First-principles data

Calculations on CsHgSbSe3 (space group Cmc21) (+1% biaxial strain in the (100) plane) with DFT (LDA) yield a volume of 30.2 Å³ per atom.

Calculations on Al3O6Y (space group R3) (uniaxially strained by +1.6% along [0001]) with DFT-r2SCAN yield a mean transverse strain of -0.271 %.

Calculations on beta-germanium nitride (space group P63/m) with DFT-r2SCAN yield a volume of 12.3 Å³ per atom.

Calculations on C3Hf2Zr (space group P-3m1) with SevenNet-l3i5 (machine-learned potential) yield a volume of 12.8 Å³ per atom.

With DFT-r2SCAN, we obtain for Ca2In2O5 (space group Ima2) (biaxial ε_∥ = -1%, (001) plane) (remark: doubtful) a hole mass (harmonic mean over directions) of 0.927 m_e.

Calculations on La2Cu2Mg (space group P4/mbm) with DFT-r2SCAN yield a density of states within about 0.2 eV of the Fermi level of 0.854 states/eV per atom.

Calculations on EuGe2Pd2 (space group P4/nmm) with DFT-PBE yield a net magnetic moment of 1.38 μB per atom.

With DFT-PBEsol, we obtain for TiW (space group P21/m) a density of states within about 0.2 eV of the Fermi level of 1.186 states/eV per atom and a mean Fermi velocity of 3.357 10⁵ m/s.

With DFT-PBE, we obtain for Ge2Ni3PdSi2 (space group Pm) (biaxial ε_∥ = +2%, (001) plane) a density of states within about 0.2 eV of the Fermi level of 0.298 states/eV per atom, an energy relative to the unstrained cell of 6.017 meV/atom and a mean in-plane stress, positive in tension of 3.620 GPa.

With HSEsol, we obtain for S5Ta2 (space group Pmmn) a theoretical smallest direct gap of 1.864 eV.

Calculations on FeMn2Ni3 (space group P4mm) with DFT-PBEsol yield a density of 9.027 g/cm³, a mean distance to the nearest neighbour of 2.426 Å, a lattice constant a of 2.426 Å, a lattice constant c of 10.69 Å and a mean distance from the Mn site to its 12 nearest neighbours of 2.459 Å.

Calculations on CTiW (space group R3m) (at the lattice parameters of ZrTiC) with SCAN yield a density of states within about 0.2 eV of the Fermi level of 0.607 states/eV per atom and a mean Fermi velocity of 2.514 10⁵ m/s.

Calculations on CSiSnTa (space group Pmm2) (pressurized to 10 GPa) with AM05 yield a density of states within about 0.2 eV of the Fermi level of 0.516 states/eV per atom and a mean Fermi velocity of 4.036 10⁵ m/s.

With DFT-r2SCAN, we obtain for CaO2STi (space group P4/mmm) a mean electron effective mass of 0.48 electron masses.

With DFT (LDA), we obtain for FeGa2Ge2Mo (space group P-4m2) (uniaxially strained by +0.8% along [100]) a volume of 15.2 Å³ per atom.

With SevenNet-l3i5 (machine-learned potential), we obtain for MnGa2O4 (space group Fd-3m) (remark: not the ground state) a lowest optical phonon at the zone centre (negative if imaginary) of 114.3 cm⁻¹.

Calculations on BaPtBi (space group P213) with DFT-PBE (remark: without LO-TO splitting) yield a highest zone-center phonon frequency of 135 cm⁻¹.

With DFT-PBEsol, we obtain for ScGa2AlO6 (space group Cm) a lowest optical phonon at the zone centre (negative if imaginary) of 106.0 cm⁻¹.

With rSCAN, we obtain for AsIn4P3 (space group Cm) (biaxial ε_∥ = +0.5%, (001) plane) a hole mass (harmonic mean over directions) of 0.163 m_e, an energy relative to the unstrained cell of 0.441 meV/atom and a mean in-plane stress, positive in tension of 0.590 GPa.

With DFT-r2SCAN, we obtain for Zn4InScO7 (space group P63/mmc) (+3% biaxial strain in the (0001) plane) a mean electron effective mass of 0.23 electron masses.

Calculations on BSiSnTi6 (space group P-6) with revPBE yield a density of states within about 0.2 eV of the Fermi level of 0.648 states/eV per atom.

Calculations on MgO3Zn2 (space group I-4m2) (+2.4% (001) biaxial strain, out-of-plane dimension fixed) with DFT-r2SCAN yield a theoretical smallest direct gap of 1.849 eV. In the lab, MgO3Zn2 (alloy, P63mc) shows a band gap of 3.99 eV (film, optical transmission).

With DFT-PBE, we obtain for Er2Ga5Ni3 (space group Ibam) a lattice constant a of 9.763 Å, a lattice constant b of 12.30 Å and a lattice constant c of 5.476 Å.

Calculations on Ge2O8TiZr (space group P2) (biaxial ε_∥ = -0.75%, (001) plane) with MACE-MPA-0+D3(BJ) (machine-learned potential) yield an energy relative to the unstrained cell of 1.049 meV/atom and a mean in-plane stress, positive in tension of -1.878 GPa.

With DFT (LDA), we obtain for Ta2Te (space group P4/nmm) a theoretical band gap of 0.00 eV.

With DFT-PBE, we obtain for CdSSe2Zn2 (space group Cm) a shortest distance from Cd to its first shell of neighbours of 2.566 Å and a longest distance from Cd to its first shell of neighbours of 2.668 Å.

Calculations on 4H-gold (space group P63/mmc) (uniaxially strained by -1.5% along [0001]) with PW91 (remark: doubtful: the k-mesh, or the interpolation on it, may be too coarse) yield a density of states within about 0.2 eV of the Fermi level of 0.292 states/eV per atom.

With r²SCAN+rVV10+SOC, we obtain for tetragonal BaTiO3 (space group P4mm) (on the lattice of PbTiO3) a theoretical smallest direct gap of 2.924 eV. Measurements on unstrained BaTiO3 (tetragonal, P4mm) find a smallest direct gap of 3.13 eV (single crystal, 298 K, from k^2 extrapolation, optical absorption edge).

With MS2, we obtain for AsGaInP (space group R3m) (biaxial ε_∥ = +1.5%, (0001) plane) a theoretical band gap of 0.34 eV.

Calculations on In2AlN2As (space group Pm) (+1.6% biaxial strain in the (010) plane) with DFT-PBEsol yield a longest distance from N to its first shell of neighbours of 2.524 Å and a strain normal to the (010) plane of -1.656 %.

Calculations on CSi4Sn (space group P3m1) with DFT (LDA) yield a density of states within about 0.2 eV of the Fermi level of 0.187 states/eV per atom.

Calculations on MoS10Sn4 (space group P-3m1) (pressurized to 4 GPa) with vdW-DF-cx yield a volume of 19.8 Å³ per atom.